Simulation summary

SrAl$_{2}$Si$_{2}$ in P$\bar{3}$m1, trigonal was studied in PBE+SOC, where its density of states within about 0.2 eV of the Fermi level equals 0.135 states/eV per atom.
Within PBEsol, PtCu$_{2}$ in Fd$\bar{3}$m, cubic is found to have a bulk modulus of 208 GPa.
Within PBE+D4, strontium nitride hydride in R$\bar{3}$m, rhombohedral is found to have a volume of 19.5 Å³/atom.
Within LDA, zinc-blende InP in F-43m is found to have a volume of 24.6 Å³/atom. Experimentally, it has a volume of 25.27 Å³/atom (diffraction).